Simulation summary

SrAu4Sb4 [I4/m]; HSEsol; N(E) within ~0.2 eV of E_F 0.203 states/eV per atom
CaRh3Ge2 [P6/mmm], uniaxial [0001] strain of -3%, laterally clamped; hybrid DFT (HSE06) (remark: doubtful: differences from other cells or methods may come from unequal k-meshes, smearings or other settings); N(E) within ~0.2 eV of E_F 0.261 states/eV per atom
Fe3Sn [P6_3/mmc]; WC; N(E) within ~0.2 eV of E_F 0.656 states/eV per atom; spin polarization near the Fermi level -8.60 %; maximum spin magnetic moment on a single atom 2.184 μ_B; magnetocrystalline anisotropy K per atom (K > 0 for an easy axis) -0.075 meV per atom; magnetocrystalline anisotropy energy per unit volume (positive values favor an easy axis) -0.905 MJ/m³; m_L (most magnetic element) 0.072 μ_B [experiment: ordered moment 2.27 μB (single crystal, for Fe, 2 K, SQUID saturation magnetisation per Fe), magnetic anisotropy constant -1.23 MJ/m³ (at 2 K, by magnetometry, on a single crystal)]
LaIn2 [P6/mmm]; hybrid DFT (HSE06); N(E) within ~0.2 eV of E_F 0.403 states/eV per atom; mean Fermi velocity ⟨v_F⟩ 6.859 10⁵ m/s
Ti3S [P6322]; DFT (r2SCAN) (remark: doubtful: the average over energy may be far from the value at the Fermi level itself, and can even change the other way); N(E) within ~0.2 eV of E_F 0.674 states/eV per atom
CoIn2Si2 [C2/m], cell parameters taken from CoAl2Si2; TM; N(E) within ~0.2 eV of E_F 0.331 states/eV per atom
VPbO2 [R-3m]; HISS; N(E) within ~0.2 eV of E_F 0.080 states/eV per atom; spin polarization near the Fermi level 3.13 %; maximum spin magnetic moment on a single atom 1.714 μ_B
Sc2SbSe [R-3m], -3.6% biaxial strain in the (11-20) plane; DFT (LDA); N(E) within ~0.2 eV of E_F 0.490 states/eV per atom; mean Fermi velocity ⟨v_F⟩ 4.856 10⁵ m/s
PbHgSe2 [P4/mmm]; MS-B86bl; N(E) within ~0.2 eV of E_F 0.293 states/eV per atom; mean Fermi velocity ⟨v_F⟩ 6.001 10⁵ m/s
YPtAlGe [Cmcm], biaxially strained by -4.5% in the (001) plane; BEEF-vdW; N(E) within ~0.2 eV of E_F 0.424 states/eV per atom; E_strain 43.40 meV per atom; average in-plane normal stress (+ tensile, − compressive) -8.495 GPa
Y2Zr2Rh3 [R-3m], -1% biaxial strain in the (0001) plane; DFT (PBEsol); N(E) within ~0.2 eV of E_F 0.707 states/eV per atom; E_strain 1.757 meV per atom; average in-plane normal stress (+ tensile, − compressive) -1.195 GPa
In [Im-3m]; DFT (r2SCAN); N(E) within ~0.2 eV of E_F 0.439 states/eV per atom; C11 37.87 GPa; C12 43.41 GPa; C44 7.87 GPa
VSb2S6 [R3]; DFT (LDA); N(E) within ~0.2 eV of E_F 0.389 states/eV per atom
Ta5Nb3 [P4/mmm], biaxially strained by -0.75% in the (001) plane; WC; N(E) within ~0.2 eV of E_F 1.458 states/eV per atom
UFe2Ge2 [I4/mmm]; PBEsol+SOC (remark: doubtful); N(E) within ~0.2 eV of E_F 1.273 states/eV per atom; maximum spin magnetic moment on a single atom 0.017 μ_B
Pt3CoGe4 [Pm]; r2SCAN+rVV10; N(E) within ~0.2 eV of E_F 0.310 states/eV per atom
Al5NAs2Sb2 [Cm]; DFT (PBEsol); N(E) within ~0.2 eV of E_F 0.091 states/eV per atom
Hg2Sn2SeTe3 [C2/m], cell parameters taken from Pb2Sn2SeTe3; SCAN; N(E) within ~0.2 eV of E_F 0.416 states/eV per atom
HfTiAg [I4mm]; DFT (r2SCAN); N(E) within ~0.2 eV of E_F 0.422 states/eV per atom; mean Fermi velocity ⟨v_F⟩ 4.426 10⁵ m/s
Hf3Ta2AlC2 [P3m1]; hybrid DFT (HSE06); N(E) within ~0.2 eV of E_F 0.468 states/eV per atom
BaLuCuFeO5 [P4mm]; DFT (LDA) (remark: not the ground state); N(E) within ~0.2 eV of E_F 0.418 states/eV per atom; spin polarization near the Fermi level -32.36 %; maximum spin magnetic moment on a single atom 3.078 μ_B
PdPb3 [Pmmn]; WC; N(E) within ~0.2 eV of E_F 0.446 states/eV per atom
Ti4RuCo4Ni [P4/mmm]; DFT (r2SCAN); N(E) within ~0.2 eV of E_F 0.884 states/eV per atom
Co2Pd3Ni3 [Pmmm]; GAM; N(E) within ~0.2 eV of E_F 1.760 states/eV per atom; spin polarization near the Fermi level -83.98 %; maximum spin magnetic moment on a single atom 2.106 μ_B